| crystal | space group | case | functional | remark | result | measured |
|---|---|---|---|---|---|---|
| (0 0 1)-oriented FeB-type HfSi surface | - | 5.2 Å film | r²SCAN | - | work function 4.2 eV | - |
| monoclinic yttrium tin telluride Y2SnTe4 | C2/m | - | r²SCAN+D3(BJ)-ATM | doubtful: it includes the strain energy of another functional's geometry | formation energy -1.2 eV/atom | - |
| (11-20)-oriented trigonal ordered Cs1.5Rb1.5Bi surface | P3m1 | 12.9 Å film | HSE | - | computed band gap 0.3 eV | - |
| La3IrPd2Sn3 | P-62m | (10-10) surface, 13.1 Å film | HSE | doubtful: it includes the strain energy of another functional's geometry | surface energy 1.1 J/m2 | - |
| tetragonal strontium yttrium selenide Sr4YSe5 | I4/m | Zr_Sr center, 1 in 16 | r²SCAN | - | density of states within about 0.4 eV of the Fermi level 0.238 states/eV per atom | - |
| SnS | I4/m | (110) surface, 11.8 Å film | GGA-PBEsol | - | surface energy 0.1 J/m2 | - |
| (0001)-oriented hexagonal intermetallic Co3PtNi3 surface | P63/m | 4.1 Å film | HSE | doubtful: it includes the strain energy of another functional's geometry | surface energy 1.5 J/m2 | - |
| trigonal hafnium titanium molybdenum nitride HfTi2MoN4 | P-3m1 | neutral Vac_N center (next to 3 Mo and 3 Ti), 32-atom cell, from the pure elements | rev-vdW-DF2 | doubtful: it includes the strain energy of another functional's geometry | formation energy 3.4 eV | - |
| N-phase NaNbO3 | - | neutral F_i center, 40-atom cell | r²SCAN | - | net spin moment of the cell 1 μB; largest spin moment on one atom 0.521 μB | - |
| rhombohedral InGaSTe | R3m | free-standing 2D crystal, 2 layers | r²SCAN+D3(BJ) | - | mean distance to the nearest neighbour 2.587 Å; height between the outermost atoms 13.29 Å; mean spacing of the layers 8.296 Å | - |
| (1 0 0)-oriented tetragonal neptunium osmium silicide NpOs2Si2 surface | I4/mmm | 4.1 Å film | LDA | - | net magnetic moment 0.4 μB/atom | - |
| rhombohedral tantalum titanium carbide Ta5Ti3C8 | R3m | - | HSE | - | density of states within about 0.4 eV of the Fermi level 0.236 states/eV per atom | - |
| Ca2SCl2 | R-3m | sheet, 1 layer | rev-vdW-DF2 | - | computed band gap 3.7 eV | - |
| (0 1 0)-oriented monoclinic cadmium zinc oxide CdZn2O3 surface | Cc | 15.1 Å film | HSE | - | electron affinity 4.4 eV | - |
| orthorhombic SnGe7Se7Te | Pmm2 | neutral Sn_Ge center (site 4 of 5), 32-atom cell, from the pure elements | PET-OMat-S (machine-learned potential) | - | formation energy -0.2 eV | - |
| trigonal ordered Hf0.75Ti0.25As | P3m1 | - | PET-OMat-S (machine-learned potential) | - | formation energy -1.0 eV/atom | - |
| orthorhombic calcium cobalt copper nitride Ca2CoCuN2 | Pmmm | neutral Vac_N center (next to 2 Co), 24-atom cell | PBEsol+DMFT | - | largest lasting moment of a d shell in the paramagnet 1.684 μB; largest instantaneous moment of a d shell 1.895 μB | - |
| orthorhombic CdZn3S3Se | Pmm2 | neutral Vac_S center (site 2 of 3), 32-atom cell | DD-r²SCANH | - | computed widest gap near the Fermi level 2.993 eV; computed gap between filled and empty levels 2.993 eV | - |
| CrCo2Ge | Fm-3m | (110) surface, 4.0 Å film | SevenNet-0 (machine-learned potential) | - | surface energy 1.8 J/m2 | - |
| rhombohedral lithium calcium chloride LiCaCl3 | R3c | neutral Vac_Ca center, 40-atom cell, from the pure elements | r²SCAN | - | formation energy 10.7 eV | - |
| Ni5Ge | Cmme | (110) surface, 4.0 Å film | HSE | doubtful | work function 4.6 eV | - |
| CrSnO4 | I-4m2 | neutral Cr interstitial, 30-atom cell | GGA-PBEsol | doubtful | largest spin moment on one atom 2.535 μB | - |
| trigonal Sn2TeS6 | P-31m | free-standing 2D crystal, 1 layer | HSE06+D3 | - | electron affinity 4.7 eV | - |
| monoclinic In2GaPAs2 | Pm | neutral P_As center (site 1 of 4), 24-atom cell, from the pure elements | GGA-PBEsol | - | formation energy -0.1 eV | - |
| monoclinic intermetallic YCu6Ga6 | C2/m | neutral Vac_Ga center (site 2 of 3), 26-atom cell | GGA-PBEsol | - | density of states within about 0.4 eV of the Fermi level 0.331 states/eV per atom | - |
| tetragonal barium lead oxide Ba5Pb3O8 | I4mm | - | SevenNet-0+D3(BJ) (machine-learned potential) | doubtful: the cell and its end members may not have kept one structure | energy of mixing from PbO and BaO in the P4/nmm structure -16.57 meV/atom | - |
| YSc2PtGa3Ge2 | Amm2 | (010) surface, 17.8 Å film | GGA-PBEsol | - | density of states within about 0.2 eV of the Fermi level 0.347 states/eV per atom | - |
| triclinic intermetallic Ca3Cu8Ga3 | P-1 | neutral Cu_Ca center (15-fold site), 28-atom cell, from the pure elements | LDA | doubtful: it includes the strain energy of another functional's geometry | formation energy 2.0 eV | - |
| Cu2ZnSnSe4 | I-42m | Li substituting for Sn, 1 in 4 | vdW-DF-cx | - | computed gap between filled and empty levels 0.000 eV | - |
| cubic nickel antimonide NiSb2 | Pa-3 | - | PBEsol+DMFT | - | largest lasting moment of a d shell in the paramagnet 0.054 μB; largest instantaneous moment of a d shell 0.990 μB | - |
| BaAl2Ga2O7 | P63/m | - | HSE | - | computed band gap 5.8 eV | - |
| monoclinic ordered GaTe0.5Se0.5 | P2/m | - | SCAN+rVV10 | - | computed band gap 0.4 eV | GaTe0.5Se0.5 (alloy, monoclinic, C2/m): band gap = 1.8 eV (nanostructure, photoluminescence) |